Calculated properties

- Hf<sub>2</sub>GeSiO<sub>8</sub> [Cmm2]: PET-OMat-S (machine-learned potential) bulk modulus B<sub>0</sub> 212 GPa
- Pd2Co2GeSi3 [Pm]: PET-OMat-S (machine-learned potential) bulk modulus B<sub>0</sub> 159 GPa
- AgF<sub>2</sub>H [R-3m]: DFT (PBE) bulk modulus B<sub>0</sub> 37 GPa
- Cu<sub>6</sub>InBi [Pmm2]: PET-MAD-S 1.6 (machine-learned potential) bulk modulus B<sub>0</sub> 97 GPa
- Sr2HfNbO6 [Pmmm]: MACE-MPA-0 (machine-learned potential) bulk modulus B<sub>0</sub> 162 GPa
- La2RuAlO6 [P4/mmm]: PET-OMat-S (machine-learned potential) bulk modulus B<sub>0</sub> 190 GPa
- Au<sub>3</sub>Ag<sub>3</sub>Sn<sub>2</sub> [P-6m2]: MACE-MPA-0 (machine-learned potential) bulk modulus B<sub>0</sub> 75 GPa
- Fe5Rh4Cu [P4/m]: MACE-MPA-0 (machine-learned potential) bulk modulus B<sub>0</sub> 185 GPa
- platinum [Fm-3m]: DFT (PBE) bulk modulus B<sub>0</sub> 256 GPa [expt.: bulk modulus 278 GPa]
- Sn6Ge3Si [R3m]: MACE-MPA-0 (machine-learned potential) bulk modulus B<sub>0</sub> 48 GPa
- Ga4Sb3Bi [Pmm2]: MACE-MPA-0 (machine-learned potential) bulk modulus B<sub>0</sub> 48 GPa
- Ni<sub>2</sub>CuAl<sub>2</sub> [P3m1]: EAM (force field) bulk modulus B<sub>0</sub> 100 GPa
- MnMo2CoGe2 [P3m1]: SevenNet-l3i5 (machine-learned potential) bulk modulus B<sub>0</sub> 176 GPa
- Al<sub>3</sub>AsSb<sub>2</sub> [Imm2]: DFT (PBE) bulk modulus B<sub>0</sub> 54 GPa
- Zr4Co4Sb3P [P-43m]: PET-OMat-S (machine-learned potential) bulk modulus B<sub>0</sub> 127 GPa
- ZrSiC<sub>2</sub> [P3m1]: PET-OMat-S (machine-learned potential) bulk modulus B<sub>0</sub> 155 GPa
- PbFCl-type SrFCl: PET-OMat-S (machine-learned potential) bulk modulus B<sub>0</sub> 47 GPa [expt.: bulk modulus 53.7 GPa]
- PbSiGe2 [P-4m2]: DFT (PBE) bulk modulus B<sub>0</sub> 49 GPa
- Hg<sub>5</sub>ZnSSe<sub>5</sub> [Pm]: PET-OMat-S (machine-learned potential) bulk modulus B<sub>0</sub> 43 GPa
- Sc4IrCuAl2 [R-3m]: SevenNet-0 (machine-learned potential) bulk modulus B<sub>0</sub> 92 GPa
- lithium metaarsenate [R-3c]: MACE-MPA-0 (machine-learned potential) bulk modulus B<sub>0</sub> 32 GPa
- BiInAsSb [R3m]: MACE-MPA-0 (machine-learned potential) bulk modulus B<sub>0</sub> 43 GPa
- VTaNb<sub>2</sub>N<sub>4</sub> [P-6m2], P-6m2 site ordering, fraction of unlike pairs = 9%: PET-OMat-S (machine-learned potential) bulk modulus B<sub>0</sub> 318 GPa
- In<sub>3</sub>N<sub>2</sub>As [P3m1]: DFT (PBE) bulk modulus B<sub>0</sub> 81 GPa
- w-boron nitride: DFT-LDA bulk modulus B<sub>0</sub> 406 GPa [expt.: bulk modulus 400 GPa (wurtzite, 300 K)]
- lithium bismuthate [R-3c], using the LiNbO<sub>3</sub> cell parameters: SevenNet-0 (machine-learned potential) bulk modulus B<sub>0</sub> 163 GPa
- yttrium fluoride [Pm-3m]: PET-OMat-S (machine-learned potential) bulk modulus B<sub>0</sub> 72 GPa
- Ga4AlAs5 [R3m]: PET-MAD-S 1.6 (machine-learned potential) bulk modulus B<sub>0</sub> 64 GPa
- TiSiC<sub>2</sub> [R3m]: MACE-MPA-0 (machine-learned potential) bulk modulus B<sub>0</sub> 158 GPa
- Mg2AsBr [R3m, no. 160]: MACE-MPA-0 (machine-learned potential) bulk modulus B<sub>0</sub> 30 GPa
- GeSi<sub>9</sub> [I-4]: Tersoff (force field) bulk modulus B<sub>0</sub> 95 GPa
- Sc<sub>2</sub>GaAlN<sub>4</sub> [P3m1]: MACE-MPA-0 (machine-learned potential) bulk modulus B<sub>0</sub> 153 GPa